Simulation summary

## BeAl2Se4 in Pmn21
HSE06 results
calculated minimum direct band gap: 3.46 eV

## W3TeO12 in R-3, rhombohedral
r²SCAN+U results
K0: 70 GPa

## W3Y2O12 in C2/c, monoclinic
r²SCAN0 results
heat of formation: -2.79 eV/atom
experiment: W3Y2O12 (Pbcn): formation enthalpy = -4740 kJ/mol, or -2.89 eV/atom

## Ra2SiSb4 in I-42d, tetragonal, temperature: 300, bands: hse06, carriers: electrons, doping: 19
AMSET without the carriers' screening of phonons (r²SCAN's bands fitted to HSE06's, with spin-orbit coupling) results
n-type Seebeck coefficient S (10¹⁹ cm⁻³, 300 K, AMSET): -288 μV K⁻¹
peak n-type thermoelectric power factor S²σ at room temperature from AMSET: 9.3 μW/(cm K²)
(S²σ)_max along the best-performing axis (n-type, T = 300 K, AMSET): 10.5 μW/(cm K²)
n-type power factor anisotropy at room temperature (AMSET, best-axis peak over worst-axis value at the same doping): 1.4
ZT at optimal n-type doping (T = 300 K, assumed κL): 0.19

## Lu2O3 in Amm2, orthorhombic
PBE0 results
volume per atom: 16.3 Å3/atom
experiment: Lu2O3 (I213): volume = 14.02 Å³/atom (diffraction)

## CuPd3O4 in Pmna, temperature: 300
HSE06 results
4-phonon scattering normalised by total scattering for heat-transporting modes at room temperature (phonon Boltzmann equation, HSE06 hybrid DFT): 7.0 %
phonon mean-free-path at a normalised accumulated thermal conductivity of 0.5 at room temperature (Peierls–Boltzmann equation, HSE06): 209.1 nm
increase in lattice thermal conductivity on isotopic purification at room temperature (HSE06): 9.3 %

## HBO2 in P1, triclinic
r²SCAN results
volume per atom: 7.0 Å3/atom
experiment: HBO2 (P21/c): volume = 8.79 Å³/atom (183 K, diffraction)

## Mo3Ta3N4 in P4mm, tetragonal
r²SCAN results
heat of formation: -0.86 eV/atom

## HfSc3N4 in Pm-3m, cubic
r²SCAN results
ρ: 6.73 g/cm3
energy relative to competing phases: 8 meV/atom
density of states at the Fermi energy: 0.14 per eV per atom

## Al4Be2Co in Cmcm, orthorhombic
r²SCAN results
volume per atom: 13.2 Å3/atom

## VS in Pmmn, orthorhombic, temperature: 300, grain: 20
r²SCAN results
remark: without scattering by spins
max. principal κL (300 K, BTE, r2SCAN): 23.71 W/m·K
average LTC at room temperature excluding isotope scattering, from r2SCAN Boltzmann transport calculations: 19.57 W/m·K
a-axis lattice thermal conductivity at room temperature (r2SCAN, phonon BTE): 23.71 W/m·K
lattice thermal cond. κ_latt ∥ b (T = 300 K, r2SCAN, Boltzmann eq.): 18.43 W/m·K
phonon thermal conductivity along the c axis at room temperature from r2SCAN Boltzmann transport calculations: 16.39 W/m·K

## Na2Pd5Se6 in P21/c, temperature: 300
Boltzmann equation in PET-MAD, on a structure that the potential relaxed and DFT didn't results
κC/(κP + κC) at room temperature (phonon BTE, ML potential): 36.87 %
relative contribution of four-phonon processes to the scattering of heat-carrying modes at room temperature, from the Boltzmann transport equation with a machine-learned potential: 15.3 %
Λ50 at room temperature (phonon BTE, MLIP): 3.7 nm
lattice contribution to the a-axis thermal conductivity at room temperature (MLFF + BTE): 0.62 W/m·K
κ_lat along the b axis at room temperature from the phonon Boltzmann equation with a machine-learned potential: 0.61 W/m·K
MLIP-based BTE lattice thermal conductivity along c at room temperature: 0.67 W/m·K

## Sn4Sb in I4_1/a, tetragonal
r²SCAN results
rms Fermi velocity: 5.91 10⁵ m/s
ωp,a: 3.42 eV
plasma frequency for light polarized along b: 3.42 eV
ωp,c: 3.57 eV

## MgV2O10P2 in P2_1/c, monoclinic
r²SCAN+U results
heat of formation: -2.63 eV/atom

## InZn2PS2 in Imm2, orthorhombic, temperature: 300
r²SCAN+rVV10 results
max. principal κL (300 K, BTE, r2SCAN): 22.79 W/m·K
average LTC at room temperature excluding isotope scattering, from r2SCAN Boltzmann transport calculations: 22.24 W/m·K
four-phonon scattering fraction for heat-carrying modes at room temperature from the Boltzmann transport equation with r2SCAN: 18.0 %
phonon mean free path at which the normalized cumulative κL reaches 0.5 (BTE with r2SCAN, T = 300 K): 330.7 nm
a-axis lattice thermal conductivity at room temperature (r2SCAN, phonon BTE): 21.69 W/m·K
lattice thermal cond. κ_latt ∥ b (T = 300 K, r2SCAN, Boltzmann eq.): 22.79 W/m·K

## Cd4Ba9Sb8Te in Imm2, orthorhombic
r²SCAN+rVV10 results
heat of formation: -1.14 eV/atom

## Ga4AuAg3Te8 in Pc, monoclinic
r²SCAN+rVV10 results
volume per atom: 30.0 Å3/atom

## RhYTe in F-43m, cubic
HSE06 results
calculated bandgap energy: 0.97 eV

## AlGaBaLi2O2N2 in P2/m, monoclinic
LDA results
calculated minimum direct band gap: 2.56 eV

## In5ScS9 in P6_3cm, hexagonal
r²SCAN+rVV10 results
ρ: 4.48 g/cm3
energy relative to competing phases: 56 meV/atom
atomization energy per atom: 3.97 eV/atom

## MoNb2Se in P4mm, tetragonal
linear response in r²SCAN results
electron-phonon coupling constant λ: 0.99

## Sc3Cu2AgSe6 in P31m, trigonal, temperature: 900, bands: hse06, carriers: electrons, doping: 19
AMSET without the carriers' screening of phonons (r²SCAN's bands fitted to HSE06's, with spin-orbit coupling) results
n-type Seebeck coefficient S (10¹⁹ cm⁻³, 900 K, AMSET): -561 μV K⁻¹
peak n-type thermoelectric power factor S²σ at 900 K from AMSET: 17.7 μW/(cm K²)
(S²σ)_max along the best-performing axis (n-type, T = 900 K, AMSET): 25.3 μW/(cm K²)
n-type power factor anisotropy at 900 K (AMSET, best-axis peak over worst-axis value at the same doping): 8.8
ZT at optimal n-type doping (T = 900 K, assumed κL): 1.00

## GaBi5F6 in R32, rhombohedral, wavelength: 193
HSE06 with independent particles results
linear absorption coefficient at a wavelength of 193 nm from HSE06 hybrid-functional bands: 119.48 per μm
electronic contribution to the relative permittivity from HSE06 bands at the independent-particle level: 10.04

## ZnSrOS in P6_3mc, hexagonal
r²SCAN results
K0: 70 GPa

## SnCdRbCsTe4 in I222, orthorhombic
r²SCAN+rVV10 results
net spin moment: 0.00 μB/atom

## ThPo5 in Cmcm, orthorhombic
r²SCAN with spin-orbit coupling results
band gap calculated with r2SCAN including spin-orbit coupling: 0.00 eV

## TaInTl2S2 in R3m, rhombohedral, (0001) surface
r²SCAN+rVV10 results
surface formation energy: 0.40 J/m2

## Ta2BeB2 in P4/mbm, (301) surface
r²SCAN results
surface formation energy: 2.86 J/m2

## 1T-TaSe2
r²SCAN results
intermediate principal plasma energy normalized to the largest: 1
flat-surface absorptance averaged over the solar spectrum: 53 %
plasmonic figure of merit −ε′/ε″ at 1064 nm: 0.37
reflectance (1064 nm): 52 %
polarization-dependent reflectance difference (1064 nm): 47 points

## SnCd3 in Pm-3m, cubic
r²SCAN+rVV10 results
net spin moment: 0.00 μB/atom

## Ga4CdON4 in R3m, rhombohedral
r²SCANh results
calculated minimum direct band gap: 2.13 eV
ρ: 6.41 g/cm3
energy relative to competing phases: 47 meV/atom

## ordered Ta1.25Nb0.75O3 in P321, trigonal, (01-12) surface
r²SCAN results
surface formation energy: 1.45 J/m2